Simulation summary

| formula | method | total magnetic moment per atom [Bohr magnetons per atom] | experimental value |
|---|---|---|---|
| rosiaite-type manganese antimonate | r2SCAN+rVV10 | 0.00 | saturation moment per atom 0.5444 μB (powder, in a saturating field, 2.4 K, pulsed-field magnetisation up to 25 T) |